First-principles data

| formula | space group | system | theory | remark | calculated band gap [eV] | observed |
|---|---|---|---|---|---|---|
| Al₄Ba₂AsP₃ | P2₁ | uniaxial [100] strain of -1.5% | hybrid DFT (HSE06) | - | 1.6 | - |
| Ba2SnPbO6 | P4/mmm | at 2.5 GPa | DFT (r2SCAN) | - | 0.0 | - |
| MgCl₂ (magnesium chloride) | - | 2D form | LAK | - | 7.3 | - |
| CuGe₂ (copper germanide) | I4/mcm | initial structure: I4/mcm | DFT (PBEsol) | - | 0.0 | - |
| BaReO₃ (barium rhenium oxide) | Pm3̄m | (111) in-plane biaxial strain of +1.5% | DFT (PBE) | - | 0.0 | - |
| SrBiO2I | Cmcm | +1% biaxial strain in the (010) plane | DFT (PBE) | - | 2.9 | - |
| TiSiO₄ | P6₃mc | - | GW (G₀W₀@PBEsol) | - | 7.2 | - |
| intermetallic Ag₃Pd₃Sn₂ | P6̄m2 | - | r²SCAN+rVV10 | - | 0.0 | - |
| calcite CaCO₃ | - | +2.25% shear deformation between [11̄00] and [0001] | HSE06@PBE | - | 7.2 | - |
| NdOCl | Cmme | - | hybrid DFT (HSE06) | - | 4.6 | NdOCl (P4/nmm): band gap = 4.57 eV (nanostructure) |
| CdZnTe₂ (cadmium zinc telluride) | P3m1 | (0001) in-plane biaxial strain of +0.75% | DFT (PBE) | - | 0.6 | - |
| SnS | Pnma | -0.8% biaxial strain in the (010) plane | TASK | doubtful: the k-points may have missed a band edge, or a crossing of bands | 1.1 | unstrained SnS (orthorhombic (GeS-type, Pnma)): band gap = 1.16 eV (single crystal, 20 K, x-polarised optical absorption) |
| Al2AsSb | P-4m2 | -3% uniaxial strain along [100] | GW (G₀W₀@PBEsol) | - | 1.1 | - |
| MgGeN₂ | P3m1 | - | GW (G₀W₀@PBE) | - | 0.8 | MgGeN2 (Pna21): band gap = 4.28 eV (film, optical transmittance) |
| TiO2-II | Pbcn | +1.6% uniaxial strain along [001], other dimensions held | hybrid DFT (HSE06) | - | 4.0 | TiO2 (Pbcn): band gap = 3.18 eV (powder, nanostructure, valence-loss EELS and UV-VIS diffuse reflectance) |
| In₄PAs₂Sb | Cm | (001) in-plane biaxial strain of -0.75% | LAK | - | 0.3 | - |
| Mg₃B₂S₆ | Pnnm | - | HSE06@PBE | - | 2.9 | - |
| rhombohedral FeBiO₃ | - | - | hybrid DFT (HSE06) | - | 3.2 | - |
| Hf3ZrO8 | Pmm2 | +0.8% biaxial strain in the (001) plane | DFT (PBEsol) | - | 4.2 | - |
| inverse Heusler CoMn₂Ge | - | uniaxial [001] strain of -0.5% | DFT-LDA | - | 0.0 | - |
| Pb₂P₂S₇ | C2 | uniaxially strained by +1% along [001], zero transverse strain | HSE06@PBE | - | 2.4 | - |
| NaMgAs | P4/nmm | - | PBE0 | - | 2.4 | - |
| GaAlYLaO₆ | R3 | - | DFT (r2SCAN) | - | 5.3 | - |
| NbTiSi₄ (niobium titanium silicide) | C2/m | (001) in-plane biaxial strain of -0.75% | DFT (r2SCAN) | - | 0.0 | - |
| HfWMo₂N₄ (hafnium tungsten molybdenum nitride) | P2/m | at 8 GPa | revPBE | - | 0.0 | - |
| m-HfO₂ | - | (001) in-plane biaxial strain of -1.5% | HSE06@PBE | - | 6.0 | unstrained HfO2 (monoclinic, P21/c): band gap = 6.0 eV (approximate) |
| Si2GeSn | R3m | +1% uniaxial strain along [0001], other dimensions held | DFT (PBE) | - | 0.0 | - |
| GaB₇N₄Sb₄ | Pmm2 | - | DFT-LDA | - | 0.0 | - |
| In₃GaSe₄ (indium gallium selenide) | P3m1 | (0001) in-plane biaxial strain of -3% | DFT (r2SCAN) | - | 1.3 | - |
| SbTaAs2I2 | P3m1 | at 4 GPa | DFT-LDA | - | 0.0 | - |
| Ba2ZrTiSe6 | P-3m1 | at 4.5 GPa | RPBE | - | 0.0 | - |
| GeSnO₃ | Pm3̄m | in the GeTiO₃ lattice | DFT (PBE) | - | 2.0 | - |